DFT results

Q: What does HSE06@PBE give for GaAl2As3(11-20) in P3m1, No. 156 (d_slab = 8.0 Å)?
A: The computed band gap is 1.8 eV.

Q: What does HSE06 hybrid DFT give for HfTiSi(010) in Pnma, No. 62 (d_slab = 9.1 Å)?
A: The computed band gap is 0.0 eV.

Q: What does r²SCAN+SOC give for the (100) surface of SrCa2Zn2 in Cmmm (6.6 Å film)?
A: The computed band gap is 0.0 eV.

Q: What does MS-PBEl give for Mg5La2Y(110) in I4/mmm, No. 139 (d_slab = 12.9 Å)?
A: The computed band gap is 0.0 eV.

Task: estimate the GGA-PBEsol result for Ra2LaOsO6(110) in Fm-3m, No. 225 (d_slab = 12.2 Å) (remark: not the ground state).
Answer: computed band gap 0.0 eV

Task: estimate the optPBE-vdW result for Rh3Ni in I4/mmm, No. 139.
Answer: computed band gap 0.0 eV

Task: estimate the GGA-PBEsol result for NiAl2(100) in C2/m, No. 12 (d_slab = 19.3 Å).
Answer: computed band gap 0.0 eV

Task: estimate the HSE06 hybrid DFT result for Ca2NiCuSn4(010) in Amm2, No. 38 (d_slab = 6.5 Å).
Answer: computed band gap 0.0 eV

Q: What does HSE06 hybrid DFT give for Mg2Cd2HgS5(010) in Cm, No. 8 (d_slab = 4.1 Å)?
A: The computed band gap is 3.4 eV.

Q: What does HISS give for AlB2N2P(100) in I-4m2, No. 119 (d_slab = 8.9 Å)?
A: The computed band gap is 1.9 eV.

Q: What does HISS give for MgHg2Zn2Te5(11-20) in R3m, No. 160 (d_slab = 4.5 Å)?
A: The computed band gap is 2.9 eV.

Q: What does HSE06 hybrid DFT give for Li9Sb2As in Immm, No. 71?
A: The computed band gap is 1.3 eV.

Task: estimate the GW (G0W0 from r²SCAN) result for PtS2Cl2 in C2/m.
Answer: computed band gap 1.7 eV

Q: What does GGA-PBEsol give for LaNiRhSn2 in P4/nmm, No. 129?
A: The computed band gap is 0.0 eV.

Task: estimate the HSE06 hybrid DFT result for the (010) surface plane of KMnF4 (potassium tetrafluoromanganate(III)) in P21/c, No. 14 (d_slab = 7.7 Å).
Answer: computed band gap 4.5 eV

Task: estimate the HISS result for Ti2RhN(11-20) in R-3m, No. 166 (d_slab = 5.8 Å).
Answer: computed band gap 0.0 eV

Task: estimate the HSE06 hybrid DFT result for CdCo2F6(10-10) in P-31m, No. 162 (d_slab = 17.9 Å) (remark: doubtful: the cells may be in different spin or electronic states, so their differences needn't come from the stated change).
Answer: computed band gap 3.8 eV

Q: What does rSCAN give for CsAlSe2(001) in C2/c, No. 15 (d_slab = 11.1 Å)?
A: The computed band gap is 3.0 eV.

Task: estimate the r²SCAN-L result for Sc2MgGa in Fm-3m.
Answer: computed band gap 0.0 eV

Task: estimate the HISS result for ilmenite nickel titanate(11-20) in R-3, No. 148 (d_slab = 7.5 Å) (remark: not the ground state).
Answer: computed band gap 4.4 eV

Q: What does HISS give for the (100) surface of MoCoNi2Si5 in I-4m2 (3.8 Å film)?
A: The computed band gap is 0.0 eV.

Task: estimate the r2SCAN meta-GGA result for Y3C2(11-20) in R-3m, No. 166 (d_slab = 3.6 Å).
Answer: computed band gap 0.0 eV

Q: What does r2SCAN meta-GGA give for BaScSn(100) in P4/nmm, No. 129 (d_slab = 9.9 Å)?
A: The computed band gap is 0.0 eV.

Task: estimate the HSE06 hybrid DFT result for a (010) film of AgCo2NiF8 (around 10 Å in thickness, indices relative to the ordered structure's axes, outermost F exchanged for H).
Answer: computed band gap 0.0 eV

Q: What does HSE06 hybrid DFT give for PdAuSnBi(11-20) in P3m1, No. 156 (d_slab = 4.3 Å)?
A: The computed band gap is 0.0 eV.

As measured, bulk Cu2SiS3 (Cc) has a band gap of 2.56 eV (powder).
Task: estimate the HSE06 hybrid DFT result for Cu2SiS3(110) in Cmc21, No. 36 (d_slab = 10.9 Å).
Answer: computed band gap 2.5 eV

Task: estimate the GGA-PBEsol result for In2Cu2Sn(001) in C2/c, No. 15 (d_slab = 8.6 Å).
Answer: computed band gap 0.0 eV

Task: estimate the HSE06 hybrid DFT result for CdGa2GeN4 in I-42m, No. 121.
Answer: computed band gap 2.5 eV

Q: What does HSE12s give for the (10-10) surface of Zr2V3Ir in P63/mmc (8.9 Å film)?
A: The computed band gap is 0.0 eV.

Q: What does HSE06@PBE give for Li2HCl(11-20) in R-3m, No. 166 (d_slab = 15.0 Å)?
A: The computed band gap is 4.7 eV.

Q: What does HSEsol give for a (11-20) film of ordered Hg0.5Zn0.5S (around 8 Å in thickness, indices relative to the ordered structure's axes, outermost S exchanged for Te)?
A: The computed band gap is 2.3 eV.

Task: estimate the HISS result for a (10-10) film of YPt2Sn (~12 Å thick, outermost Pt replaced by Pd).
Answer: computed band gap 0.0 eV